At the HSEsol level, Y-124 (Cu4YBa2O8) shows a calculated band gap of 0.91 eV. At the rev-vdW-DF2 level, hexagonal LaBr3 (P63/m) shows a ΔE_f of -2.07 eV per atom. As measured, LaBr3 (P63/m) has a formation enthalpy of -907.3 kJ/mol (powder, 298.15 K, solution calorimetry in HCl). At the G0W0 from HSE06 level, B1 CaTe (at the r2SCAN+rVV10 geometry) shows a calculated smallest direct gap of 4.43 eV. According to vdW-DF2, RbBi2 (Fd-3m) has a ΔE_f of -0.34 eV per atom. At the r²SCAN level, Ca3Ga3TaSi2O14 (P321) shows an effective isotropic shear modulus μ of 40.7 GPa, an isotropic modulus of elasticity E of 109 GPa, a ν_iso of 0.339, a C11 of 161 GPa, a C12 of 78.8 GPa and a C44 of 32.6 GPa. Experiment gives Ca3Ga3TaSi2O14 (P321) a C11 of 156.3 GPa (impedance and pulse-echo), a C12 of 83.15 GPa (4.2 K, ultrasonic pulse-echo) and a C44 of 41.5 GPa (impedance and pulse-echo). At the HSE level, SrN2O6 (No. 205) shows a cell volume per atom of 13.4 Å^3/atom. As measured, it has a volume of 13.09 Å³/atom (diffraction). At the rVV10 level, WAl6Ca4O16 (No. 217) shows a bulk modulus B of 83 GPa. When WAl6Ca4O16 (sodalite type) is measured, the bulk modulus is 59 GPa. At the PBE+D3 level, rhombohedral AlLaO3 shows a cell volume per atom of 10.9 Å^3/atom. As measured, it has a volume of 10.85 Å³/atom (diffraction). At the rVV10 level, sursassite (Mn2Al3Si3O14H3) shows a spin magnetic moment μ_S on the manganese atom of 4.17 μB. According to revTPSS, zinc blende CdSe (No. 216) has a bulk modulus B of 48 GPa. As measured, CdSe (wurtzite, P63mc) has a bulk modulus of 53.7 GPa. According to B3LYP, orthorhombic ZnSb (Pbca) has a C33 of 81.7 GPa, a C44 of 23.8 GPa and a C66 of 31.1 GPa. According to r2SCAN+D3, diopside (MgCaSi2O6) (No. 15) has a ΔE_f of -3.24 eV per atom. Experimentally, MgCaSi2O6 (C2/c) has a formation enthalpy of -3200.6 kJ/mol (diopside, 298 K).